Simulation summary

formula, space group, case, functional, remark, result, measured
InAg, #123, -, PBEsol, -, density of states within about 0.2 eV of the Fermi level 0.335 states/eV per atom; mean Fermi velocity 12.41 10⁵ m/s, -
PdPtFe2, #65, P = 6 GPa, r2SCAN, -, density of states within about 0.2 eV of the Fermi level 0.565 states/eV per atom; mean Fermi velocity 4.942 10⁵ m/s; spin polarisation near the Fermi level -49.44 %; largest spin moment on one atom 3.136 μB, -
ReMoS2Se2, #187, -, LDA, -, density of states within about 0.2 eV of the Fermi level 0.463 states/eV per atom, -
HfTi2CrN4, #10, +0.8% isotropic strain within the (001) plane, LDA, -, "density of states within about 0.2 eV of the Fermi level 0.435 states/eV per atom; spin polarisation near the Fermi level -13.78 %; largest spin moment on one atom 1.321 μB; energy relative to the unstrained cell 2.011 meV/atom; mean in-plane stress, positive in tension 4.386 GPa", -
MnCrY2O6, #187, -2.4% isotropic strain within the (10-10) plane, PBE, -, "density of states within about 0.2 eV of the Fermi level 0.254 states/eV per atom; spin polarisation near the Fermi level 99.93 %; largest spin moment on one atom 3.599 μB; energy relative to the unstrained cell 11.42 meV/atom; mean in-plane stress, positive in tension -5.775 GPa", -
GaAlMn6C2, #123, at the lattice parameters of Mn6InGaC2, WC, -, density of states within about 0.2 eV of the Fermi level 0.807 states/eV per atom; spin polarisation near the Fermi level -31.13 %; largest spin moment on one atom 2.653 μB, -
TaScSe2Te2, #156, -, MS2, -, density of states within about 0.2 eV of the Fermi level 0.638 states/eV per atom, -
SnCuO2, #99, -, LDA, -, density of states within about 0.2 eV of the Fermi level 0.364 states/eV per atom; mean Fermi velocity 3.596 10⁵ m/s, -
CoTe2, P-3m1, -, rev-vdW-DF2, -, density of states within about 0.2 eV of the Fermi level 0.496 states/eV per atom; mean Fermi velocity 5.777 10⁵ m/s, -
PdRuMn6, #187, -, PBE, -, density of states within about 0.2 eV of the Fermi level 1.092 states/eV per atom, -
ReWO6, -, 2D form, PBE+U, doubtful, density of states within about 0.2 eV of the Fermi level 0.254 states/eV per atom, -
AlNi2W, #225, P = 12 GPa, PBEsol, -, density of states within about 0.2 eV of the Fermi level 0.616 states/eV per atom, -
MnCu, R-3m, -, LDA, doubtful, density of states within about 0.2 eV of the Fermi level 1.244 states/eV per atom; mean Fermi velocity 3.246 10⁵ m/s, -
SiSn, P3m1, +2% biaxial strain in the (11-20) plane, LAK, -, density of states within about 0.2 eV of the Fermi level 0.135 states/eV per atom, -
CdSc2PbO6, P-6m2, -, r2SCAN, -, density of states within about 0.2 eV of the Fermi level 0.104 states/eV per atom, -
platinum silicide, #221, P = 1.5 GPa, PBE, -, density of states within about 0.2 eV of the Fermi level 0.343 states/eV per atom; mean Fermi velocity 9.569 10⁵ m/s, -
Nb2SrBaO6, #123, -, PBEsol, -, density of states within about 0.2 eV of the Fermi level 0.253 states/eV per atom, -
Fe2Pd, P-3m1, -, PBEsol, -, density of states within about 0.2 eV of the Fermi level 1.085 states/eV per atom; mean Fermi velocity 2.701 10⁵ m/s; spin polarisation near the Fermi level -72.78 %; largest spin moment on one atom 2.723 μB, -
Mo2NbS3Se3, #156, -, optB88-vdW, -, density of states within about 0.2 eV of the Fermi level 0.316 states/eV per atom, -
SnSbF, #187, P = 8 GPa, PBEsol, -, density of states within about 0.2 eV of the Fermi level 0.419 states/eV per atom; mean Fermi velocity 7.603 10⁵ m/s, -
V3WSi2Ge2, #6, sheared by +3% between the [010] and [100] axes, rev-vdW-DF2, -, density of states within about 0.2 eV of the Fermi level 0.634 states/eV per atom, -
In2AsSb, Cm, -, PBEsol, -, density of states within about 0.2 eV of the Fermi level 0.415 states/eV per atom, -
TaBiPb2O6, #123, at the lattice parameters of Ba2BiTaO6, PBE, -, density of states within about 0.2 eV of the Fermi level 0.149 states/eV per atom, -
NbVCB, #160, [0001] axis strained uniaxially by +2%, PBE, -, "density of states within about 0.2 eV of the Fermi level 0.494 states/eV per atom; mean Fermi velocity 3.571 10⁵ m/s; energy relative to the unstrained cell 4.029 meV/atom; uniaxial stress, positive in tension 6.605 GPa", -
Fe2P-type Mn2P, P-62m, on the lattice of Ru2P, PBEsol, -, density of states within about 0.2 eV of the Fermi level 0.886 states/eV per atom; spin polarisation near the Fermi level -39.67 %; largest spin moment on one atom 3.011 μB, "unstrained Mn2P (P-62m): ordered moment = 0.84 μB (powder, for Mn, neutron diffraction)"
Ta4WC5, R-3m, -, PBE, -, density of states within about 0.2 eV of the Fermi level 0.339 states/eV per atom, -
Al2CoLa, #65, -, PBE, -, density of states within about 0.2 eV of the Fermi level 0.953 states/eV per atom, -
dinickel silicide, #225, -, PBE, -, density of states within about 0.2 eV of the Fermi level 0.709 states/eV per atom; mean Fermi velocity 4.332 10⁵ m/s, -
ruthenium, -, -, PBEsol, -, density of states within about 0.2 eV of the Fermi level 0.791 states/eV per atom; mean Fermi velocity 6.595 10⁵ m/s, -
Sn5Ge3, Cm, +3% uniaxial strain along [010], rSCAN, -, density of states within about 0.2 eV of the Fermi level 0.061 states/eV per atom, -
Al5W3, #47, -, PBEsol, -, density of states within about 0.2 eV of the Fermi level 0.496 states/eV per atom, -
PbSi3CGe3, #8, -, PBEsol, doubtful, density of states within about 0.2 eV of the Fermi level 0.056 states/eV per atom, -